Computed values

crystal  space group  system  experiment  theory  result
lanthanum titanium oxide (La$_2$Ti$_3$O$_9$)  P$\bar{3}$c1  -  -  HSE06  calculated least direct gap 3.65 eV
sodium lithium silver arsenide (Na$_3$Li$_4$Ag$_2$As$_3$)  Cc  H interstitial (H$_{i}$)  -  the study of a defect (r²SCAN+rVV10, against HSE06's band edges)  defect's formation energy in mid-gap, under the growth that favours it 1.68 eV
AgCuSiS$_3$  Cc  -  -  HSE06  volume 20 Å³ per atom
Mn$_4$RuSiB$_2$  I4/mcm  -  -  r2SCAN  shear modulus 123 GPa; Young's modulus 294 GPa
CdSnO$_2$(OH)$_2$  C2/m  -  -  r²SCAN+rVV10  density 5.57 g/cm³; energy above competing phases 28 meV/atom; cohesive energy 4.06 eV/atom
AgIn(CO$_3$)$_2$  R$\bar{3}$  -  -  G0W0 with spin-orbit coupling  calculated band gap 5.0 eV
Ti$_2$WNi intermetallic  Fm$\bar{3}$m  (110) surface plane, without spin polarization  -  PBEsol  work function 4.5 eV
cerium aluminum nitride (CeAl$_2$N$_3$)  Cmc2$_1$  -  -  r2SCAN  density 5.03 g/cm³; energy above competing phases 102 meV/atom; cohesive energy 5.81 eV/atom
ZnSiO$_3$  Pnma  -  ZnSiO3 (C2/c): volume = 11.05 Å³/atom (diffraction)  r²SCAN+rVV10  volume 10 Å³ per atom
lead sulfide (PbS$_2$)  I4/mcm  -  -  HSE06 with spin-orbit coupling  excess of the least direct gap over the band gap by HSE06 with spin-orbit coupling 0.87 eV; narrowing of HSE06's band gap by spin-orbit coupling 0.28 eV
LuGa$_3$ intermetallic  P6$_3$/mmc  (10$\bar{1}$1) surface plane  -  r2SCAN  surface energy 1.1 J/m²
lutetium protactinium oxide (LuPaO$_4$)  I4$_1$/amd  -  -  r2SCAN  energy of formation -4.0 eV per atom